{"compound": "Fe2NiPt (110)", "space_group": "Pmmm, no. 47", "system": "8.5 Å film", "method": "WC", "magnetic moment [μB per atom]": 1.7}
{"compound": "CoFe", "space_group": "Cmmm", "method": "DFT (PBE)", "magnetic moment [μB per atom]": 2.1, "observed": "CoFe (Pm-3m): saturation moment per atom = 2.4 μB (nearly complete atomic order)"}
{"compound": "S4SnV", "space_group": "C2/m, no. 12", "method": "r2SCAN+rVV10", "magnetic moment [μB per atom]": 0.2}
{"compound": "Fe5Ni (010)", "space_group": "Cmmm, no. 65", "system": "7.8 Å film", "method": "DFT (PBE)", "magnetic moment [μB per atom]": 2.3}
{"compound": "Co", "system": "(0001) film, about 14 Å thick, with Ag for the outermost Co", "method": "vdW-DF-C09", "magnetic moment [μB per atom]": 1.1}
{"compound": "NbO8TaV2", "space_group": "C222, no. 21", "method": "DFT (r2SCAN)", "magnetic moment [μB per atom]": 0.3}
{"compound": "Ag2CeSe4Y", "space_group": "C2/m, no. 12", "method": "DFT (PBEsol)", "magnetic moment [μB per atom]": 0.1}
{"compound": "CoTi", "system": "(110) surface slab, about 12 Å thick, with Pt for the outermost Ti", "method": "DFT (PBE)", "magnetic moment [μB per atom]": 0.2}
{"compound": "CrS3Sb", "space_group": "P3m1, no. 156", "system": "freestanding sheet, 3 layers", "method": "rev-vdW-DF2", "magnetic moment [μB per atom]": 0.6}
{"compound": "La2NiO6Sn (010)", "space_group": "P21/c, no. 14", "system": "11.6 Å film", "method": "DFT (PBE)", "magnetic moment [μB per atom]": 0.2}
{"compound": "NiFe", "system": "(001) film, about 9 Å thick ({110} on the underlying cubic axes)", "method": "DFT (PBE)", "magnetic moment [μB per atom]": 1.7}
{"compound": "CoCu4", "space_group": "C2/m, no. 12", "method": "WC", "magnetic moment [μB per atom]": 0.3}
{"compound": "Fe2Ni3", "system": "(100) film, about 7 Å thick ({211} on the underlying cubic axes)", "method": "PW91", "magnetic moment [μB per atom]": 1.5}
{"compound": "FeSi", "space_group": "P63/mmc", "system": "(10-10) surface, 4.8 Å film", "method": "DFT (PBE)", "remark": "doubtful", "magnetic moment [μB per atom]": 0.4}
{"compound": "CrFe", "space_group": "Pm-3m", "method": "DFT (PBEsol)", "magnetic moment [μB per atom]": 0.9, "observed": "Fe0.5Cr0.5 (alloy, Im-3m): saturation moment per atom = 0.93 μB (saturation magnetisation at 0 K)"}
{"compound": "Co2GaSn (110)", "space_group": "P4/mmm, no. 123", "system": "4.3 Å film", "method": "DFT (PBE)", "magnetic moment [μB per atom]": 0.5}